Computed values

PET-OMat-S (machine-learned potential) predicts that CrRu<sub>2</sub>Ga [No. 225] has a volume of 13.4 Å³/atom.
AM05 predicts that In2BP3 [I-4m2] (-1.2% biaxial strain in the (001) plane) has a volume of 19.9 Å³/atom.
BLYP gives CaYSeS [No. 160] a volume of 24.5 Å³/atom.
hybrid DFT (HSE06) predicts that CoMn [R-3m] has a volume of 10.0 Å³/atom.
OFR2 predicts that Hf<sub>2</sub>Nb<sub>2</sub>CN<sub>3</sub> [No. 47] has a volume of 11.2 Å³/atom.
DFT (r2SCAN) gives Ti<sub>2</sub>Ni<sub>3</sub> [No. 12] a volume of 12.5 Å³/atom.
DFT (PBEsol) predicts that Mg2CdZnTe4 [P-4m2] (+2% biaxial strain in the (110) plane) has a volume of 32.6 Å³/atom.
TM predicts that Sr<sub>2</sub>ZnTe<sub>2</sub>F<sub>2</sub> [No. 115] (biaxially strained by +3.6% in the (100) plane) has a volume of 24.7 Å³/atom.
PET-MAD-S 1.6 (machine-learned potential) predicts that Mo<sub>2</sub>Si [No. 140] has a volume of 14.3 Å³/atom.
hybrid DFT (HSE06) gives Pt<sub>5</sub>AgSi [No. 123] a volume of 15.6 Å³/atom.
Experiment gives MoIr3 (P63/mmc) a volume of 14.29 Å³/atom (diffraction). DFT (r2SCAN) gives MoIr<sub>3</sub> [No. 221] a volume of 14.4 Å³/atom.
PET-OMat-S (machine-learned potential) gives ordered Ge<sub>0.25</sub>Si<sub>0.75</sub> [No. 10] (biaxially strained by -0.5% in the (010) plane) a volume of 21.0 Å³/atom.